| compound | space group | system | method | remark | result | expt. |
|---|---|---|---|---|---|---|
| FHfN | #166 | - | HSE06 | - | calculated smallest direct gap 3.636 eV; directionally averaged hole effective mass (harmonic mean) 1.280 m_e | - |
| Sr2MgSe3 | Immm | on the lattice of Ca2MgSe3 | HSE06 | - | average nearest-neighbour interatomic distance 2.818 angstrom; ⟨dNN⟩ (Sr site, 6-fold coordination) 2.961 angstrom | - |
| CaNiP2Pd | #119 | - | PET-OMat-S (machine-learned potential) | - | elastic constant C44 60.54 GPa; Poisson's ratio νH in the Hill approximation 0.309; polycrystalline P-wave velocity 5.619 km/s; polycrystalline transverse sound velocity 2.953 km/s; Debye temperature (elastic) 392.3 K | - |
| BiLaNa2S4 | #10 | uniaxial strain ∥ [100]: +0.5% | WC | - | calculated electronic band gap 1.83 eV | - |
| GaAl2P2As | P3m1 | at 1.5 GPa | r2SCAN | without LO-TO splitting | maximum zone-center phonon frequency (no LO-TO splitting) 450 cm^-1 | - |
| AlMo3TaW3 | #146 | keeping the TaNb3Mo3Al lattice | r2SCAN | - | phonon-induced electrical resistivity parallel to the basal plane at 300 K 71.37 μΩ·cm; phonon-limited resistivity along the c axis at 300 K 71.00 μΩ·cm; electron-phonon coupling parameter 1.135; 300 K electron mean free path 1.788 nm | - |
| scheelite-type CaMoO4 | I41/a | +3% biaxial strain in the (110) plane, other dimensions held | PBEsol | - | calculated electronic band gap 3.38 eV | unstrained CaMoO4 (tetragonal scheelite, I41/a): band gap = 4.5 eV (single crystal, optical absorption) |
| Co4CuNi4Ru | #10 | - | LDA | doubtful: it includes the strain energy of another functional's geometry | heat of formation 0.12 eV/atom | - |
| Ga6P3SbAs2 | Cm | - | TASK | - | calculated electronic band gap 1.12 eV | - |
| F2INa | #194 | - | PBEsol | - | softest optical mode frequency at q = 0 (negative if unstable) -65.13 cm^-1 | - |
| La7GaO12 | P1 | - | SevenNet-l3i5 (machine-learned potential) | - | modulus of rigidity (Hill average) 35.91 GPa; Young's modulus (Voigt–Reuss–Hill average) 95.14 GPa; maximum phonon frequency at Γ (simulation cell) 554.4 cm^-1; Poisson's ratio νH in the Hill approximation 0.325; polycrystalline P-wave velocity 4.703 km/s; polycrystalline transverse sound velocity 2.397 km/s | - |
| AlB4N5 | #160 | - | PBEsol | - | heat of formation -1.16 eV/atom | - |
| WRuIr2 | P4/mmm | - | r2SCAN | - | crystallographic density Dx 19.40 g/cm³; average nearest-neighbour interatomic distance 2.715 angstrom; lattice parameter a 3.840 angstrom; lattice parameter c 3.886 angstrom; ⟨dNN⟩ (Ir site, 12-fold coordination) 2.726 angstrom | - |
| ordered SrS0.5Se0.5 | #123 | - | r2SCAN | without LO-TO splitting | maximum zone-center phonon frequency (no LO-TO splitting) 184 cm^-1 | - |
| CuSnZr | #194 | - | PBEsol | - | polycrystalline transverse sound velocity 2.847 km/s; Debye temperature (elastic) 359.0 K | - |
| AlAsB3N3 | #160 | - | PBEsol | - | calculated electronic band gap 0.00 eV | - |
| Mo2Si | #129 | keeping the Ti2Si lattice | PBEsol | - | product of resistivity and electron mean free path along the c direction 27.88 10⁻¹⁶ Ω m² | - |
| ordered Sn0.25Si0.125Ge0.625 | #8 | biaxially strained by +3% in the (001) plane | r2SCAN | without LO-TO splitting | maximum zone-center phonon frequency (no LO-TO splitting) 359 cm^-1 | - |
| ordered In0.25Ga0.5Al0.25Sb | #25 | - | PBEsol | - | softest optical mode frequency at q = 0 (negative if unstable) 37.68 cm^-1; direction-averaged lattice contribution to the thermal conductivity at 300 K 12.46 W/m-K; average κL at 300 K (isotopically pure) 12.59 W/m-K | - |
| HfTaSi | P4/nmm | - | PET-OMAD-S (machine-learned potential) | - | elastic constant C11 184.6 GPa; elastic constant C12 198.4 GPa; elastic constant C13 91.02 GPa; elastic constant C33 321.9 GPa; elastic constant C44 83.40 GPa | - |
| Hf2N6NbV3 | #187 | keeping the Hf2Ta3NbN6 lattice | PBEsol | - | density of states within about 0.4 eV of the Fermi energy 0.467 states/eV per atom | - |
| AgAlO2 | P63/mmc | - | r2SCAN | - | calculated electronic band gap 1.91 eV | AgAlO2 (Pna21): optical gap = 2.8 eV (give or take 0.1, at an unstated temperature, by diffuse reflectance, on a powder) |
| MgBeZn2Se4 | P3m1 | - | PBEsol+U | - | directionally averaged hole effective mass (harmonic mean) 0.414 m_e | - |
| KAl2NbO6 | R3 | - | PBEsol | - | heat of formation -2.64 eV/atom | - |
| ordered Si0.1Ge0.9 | #119 | - | PET-OMAD-S (machine-learned potential) | - | softest optical mode frequency at q = 0 (negative if unstable) 59.99 cm^-1 | - |
| O4PdRu | #65 | - | PBEsol | - | mean atomic volume 10.5 Å³ per atom | - |
| HfMg3Y2 | #123 | - | optB88-vdW | doubtful: it includes the strain energy of another functional's geometry | heat of formation 0.03 eV/atom | - |
| AgNiTi4 | #123 | - | r2SCAN | - | mean atomic volume 15.8 Å³ per atom | - |
| Ag2KO3PS | #8 | - | SevenNet-l3i5 (machine-learned potential) | without LO-TO splitting | maximum zone-center phonon frequency (no LO-TO splitting) 1044 cm^-1 | - |
| CaSiTeO6 | P-6c2 | - | r2SCAN+D3(BJ)-ATM | - | calculated smallest direct gap 4.524 eV | - |
| Ba3CdMg3Pd3Zn2 | #8 | - | HSE12s | - | density of states within about 0.4 eV of the Fermi energy 0.494 states/eV per atom; enthalpy of mixing ΔH_mix from the R3m end members BaMgPdZn and BaMgPdCd 1.358 meV per atom | - |
| AlGaNP | #160 | - | PBEsol | - | mean atomic volume 15.3 Å³ per atom | - |